GdGa (Cmcm) | PBEsol | electronic density of states near the Fermi level (within about 0.2 eV): 0.837 states/eV per atom | average vF: 2.895 10⁵ m/s | degree of spin polarisation around EF: -3.11 % | maximum spin magnetic moment on a single atom: 6.924 Bohr magnetons; vs experimental value: ordered moment 6.7 μB (for Gd, 3.6 K, neutron powder diffraction)